Computed values

compound  space group  case  method  calculated band gap [eV]  experiment
ZB GaAs  -  -4.5% (001) biaxial strain  GW (G0W0 from PBE)  1.24  unstrained GaAs (F-43m): band gap = 1.42 eV (300 K)
zinc-blende InP  -  -  LDA  0.61  band gap = 1.35 eV (cubic (-43m))
TiSiC2  R3m  -  r2SCAN0  2.96  -
ordered InP0.5As0.5  R-3m  -  LDA  0.00  -
IrRu2Nb  P4/mmm  -  r2SCAN  0.00  -
Ta3Mo  P4/mmm  -  AM05  0.00  -
ordered CuI0.75Br0.25  P-43m  -  PBEsol  0.93  -
CuPt-ordered InAlP2  R3m  -  HSE06@PBE  2.04  Al0.5In0.5P (alloy, F-43m): smallest direct gap = 2.69 eV (film, 5 K)
rutile-type SiO2  -  -  r2SCAN+rVV10  6.29  optical gap = 8.75 eV (single crystal, 290 K, optical absorption threshold)
GeC  R-3m  +3% strain along the [1-100] axis, no transverse cell relaxation  HSEsol  1.05  -
ferroelectric NbLiO3  R3c  under 16 GPa pressure  LAK  4.01  NbLiO3 (R3c) at ambient pressure: optical gap = 3.78 eV (single crystal, indirect, non-reduced crystal, optical absorption)
SnGaSrH  P3m1  +1.5% uniaxial strain parallel to [0001]  HSE06@PBE  0.91  -
PtHfSi  F-43m  -  GW (G0W0 from PBE)  1.69  -
ordered Ge0.25Si0.75  P3m1  -  revPBE  0.50  -
antifluorite Li2Se  -  +1.6% strain along the [001] axis, no transverse cell relaxation  PBEsol  2.79  -
GaBAsSb  R3m  +2.4% biaxial strain in the (0001) plane  LDA  0.62  -
zinc-blende GaP  F-43m  +1.5% biaxial strain in the (001) plane, other dimensions held  PBEsol  1.38  GaP (F-43m): band gap = 2.24 eV (p-type)
Ga2PSb  P-4m2  -  PBE0  1.45  -
cubic perovskite CsCdF3  Pm-3m  -  GW (G0W0 from PBE)  6.16  -
rock-salt MgO  -  -  GW (G0W0 from PBE)  7.21  band gap = 7.8 eV (direct)
GeO2  I41/amd  -  HSE06@PBE  4.15  GeO2 (rutile, P42/mnm): band gap = 4.68 eV (10 K, optical absorption)
Ga2Y  P6/mmm  under 2 GPa pressure  r2SCAN  0.00  Ga2Y (C32, P6/mmm) at ambient pressure: band gap = 0 eV (a metal, no gap)
hexagonal LiO  P63/mmc  at 1.5 GPa  HSEsol  4.38  LiO (P63/mmc) at ambient pressure: optical gap = 3.0 eV (powder, 295 K, UV/Vis diffuse reflectance)
BeAl2Rh3  P-3m1  -  LAK  0.00  -
AlBN2  P-4m2  -  HSE06@PBE  4.44  -
ScGaN2  P3m1  +1% biaxial strain in the (0001) plane  PBE  2.06  -
TaYSe4  P2/c  -  HSE06@PBE  1.36  -
LaRbS2  R-3m  -  optB88-vdW  2.49  LaRbS2 (R-3m): band gap = 3.84 eV (doped, band edge in photoluminescence excitation)
wurtzite CdTe  P63mc  at 4.5 GPa  PBEsol  0.95  CdTe (P63mc): band gap = 1.47 eV (film, UV-Vis absorption)
LiBaF3  Pm-3m  at 8 GPa  GW (G0W0 from PBE)  9.96  LiBaF3 (Pm-3m) at ambient pressure: band gap = 9.8 eV
rock-salt BaS  -  -  B3PW91  3.64  band gap = 3.81 eV (NaCl type, single crystal, 2 K, indirect, X conduction band to Γ valence band)
AuLaGe  P63mc  under 2 GPa pressure  PBEsol  0.00  -